DFT results

When YAgTe2 (space group No. 113) is calculated with r²SCAN, the electronic permittivity is 9.76. When AlS (space group No. 194) is calculated with r2SCAN+rVV10, the volume is 21.9 Å³ per atom. We ran HSE06, of the electrons alone, at long wavelengths on LuTiTaO6 (space group No. 143) and found that its birefringence is 0.245 and its refractive index is 2.083. When Nb2Ni3Ge (space group No. 194) is calculated with r²SCAN, the volume is 13.3 Å³ per atom. When KTlSnTe5 (space group I4/mcm) is calculated with r2SCAN+rVV10, the volume is 33.8 Å³ per atom. We ran r²SCAN on Ta2Si2CN4 (space group P-3m1) (wavelength: 633, thickness: 10) and found that its yellowness b* is -7, its chroma C* is 8, its share of sunlight that a flat surface absorbs is 51 %, its transmittance of daylight through a film 10 nm thick is 67 %, its width of the hyperbolic range of photon energy is 1.56 eV and its contrast of the reflectance between polarisations at 633 nm is 8 points. When BaC4O4 (space group P4/mcc) is calculated with r²SCAN, the volume is 14.9 Å³ per atom. When BaC4O4 (I4/mcm) is measured, the volume is 13.94 Å³/atom (diffraction). When Li3SbS4 (space group No. 31) is calculated with r²SCAN, the electronic permittivity by r2SCAN is 4.12. When PdSn2 (space group Cmce) is calculated with r²SCAN, the density is 8.71 g/cm³, the energy above competing phases is 7 meV/atom, the cohesive energy is 3.87 eV/atom and the states at Fermi level is 0.34 per eV per atom. When Li2LaI3 (space group No. 166) is calculated with r²SCAN, the volume is 29.0 Å³ per atom. We ran r²SCAN on Li2TbTl (space group Fm-3m) and found that its density is 7.89 g/cm³, its energy above competing phases is -9 meV/atom and its states at Fermi level is 0.19 per eV per atom. When Ca2OsH6 (space group No. 225) is calculated with PBEsol, Reuss's bound at 300 K, the Reuss bulk modulus at 300 K by PBEsol is 56 GPa. We ran GGA-PBEsol on SrMg4Zn (space group Cmcm) and found that its phonon-limited resistivity at 300 K along the best direction is 8.21 μΩ cm, its ratio of the highest to the lowest resistivity by direction is 4.83, its phonon-limited resistivity at 77 K by Ziman's formula is 1.97 μΩ cm, its rise of the phonon-limited resistivity with temperature at 300 K is 0.358 % per K, its Drude lifetime of the electrons at 300 K is 17.7 fs and its plasma energy in PBEsol is 4.90 eV. When ThOS (space group No. 129) is calculated with HSE, the calculated band gap is 2.00 eV. In experiments on it, the band gap is 2.22 eV (single crystal, single-crystal optical absorption). When schiavinatoite (NbBO4) is calculated with DD-r2SCANH with spin-orbit coupling, the calculated band gap is 4.71 eV. We ran r²SCAN on Sr3ZnTa2O9 (space group No. 164) and found that its calculated band gap is 3.89 eV. We ran r²SCAN on ThOs2Al (space group No. 166) and found that its formation energy is -0.36 eV per atom. When YRh3B2 (space group No. 191) is calculated with isotropic Eliashberg theory in r2SCAN, the superconducting temperature by isotropic Eliashberg theory in r2SCAN is 4.4 K. We ran r2SCAN, for the best-conducting or the mean polarisation on B2 CaCd (space group Pm-3m) and found that its energy of the lowest plasmon for the best-conducting or the mean polarisation is 8.65 eV. When BiOF (space group No. 166) is calculated with r²SCAN, the net magnetic moment is 0.00 μB per atom. When CaPdBN (space group No. 129) is calculated with r²SCAN, the formation energy is -1.04 eV per atom. When ZnAl2S4 (space group No. 166) is calculated with r2SCAN+rVV10, the net magnetic moment is 0.00 μB per atom. When Nb2Se (space group No. 129) is calculated with isotropic Eliashberg theory in PBEsol, the superconducting temperature by isotropic Eliashberg theory is 3.2 K. When CaB2O4 (space group No. 5) is calculated with r2SCAN+rVV10, the static dielectric constant is 7.4.